La<sub>8</sub>Co<sub>3</sub>Pt intermetallic (P1) was studied in r2SCAN, where its C11 equals 55.3 GPa, its C12 equals 18.6 GPa, its C13 equals 27.0 GPa, its C22 equals 50.2 GPa, its C23 equals 26.9 GPa and its C33 equals 60.0 GPa.

ZnSn(SO4)2 (R-3) was studied in r2SCAN, where its energy separation ΔE to the next valence band equals 0.07 eV.

Within r2SCAN, yttrium scandium ruthenium silicide (YScRuSi<sub>2</sub>) (I-4m2) is found to have a mean Bader effective charge Q<sub>B</sub> of Y of 1.67 e, a mean Bader effective charge Q<sub>B</sub> of Sc of 1.49 e, a mean Bader effective charge Q<sub>B</sub> of Ru of -1.09 e and a mean Bader effective charge Q<sub>B</sub> of Si of -1.04 e.

YTeSe (Immm) was studied in r2SCAN+rVV10, where its electronic DOS at the Fermi energy equals 0.17 per eV per atom.

Sr<sub>2</sub>Al<sub>3</sub> intermetallic (Fdd2) was studied in r2SCAN, where its average atomic basin volume of strontium from Bader analysis equals 21.9 Å^3 and its average atomic basin volume of aluminum from Bader analysis equals 32.0 Å^3.

Within HSE06, Ag2Nb4O11 (R3c) is found to have a calculated minimum direct energy gap of 3.85 eV and a calculated band gap in the presence of spin-orbit coupling of 3.75 eV. In the lab, Ag2Nb4O11 (R3c) shows a smallest direct gap of 3.3 eV (powder, UV-visible diffuse reflectance) and a band gap of 3.1 eV.

Within r2SCAN, CaMgRhIn<sub>3</sub> intermetallic (Pmma) is found to have an electron occupation of the 4d subshell per rhodium atom of 8.6, an occupied Rh 4d band center relative to the Fermi level of -2.17 eV, an electron occupation of the 5s subshell per indium atom of 1.3, an occupied In 5s band center relative to the Fermi level of -5.56 eV, an electron occupation of the 5p subshell per indium atom of 2.5 and an occupied In 5p band center relative to the Fermi level of -2.50 eV.

Pd3Al7 (Im-3m) was studied in r2SCAN, where its Pd 4d PDOS at E<sub>F</sub> (states/eV/Pd atom) equals 0.089 and its Al 3p PDOS at E<sub>F</sub> (states/eV/Al atom) equals 0.21.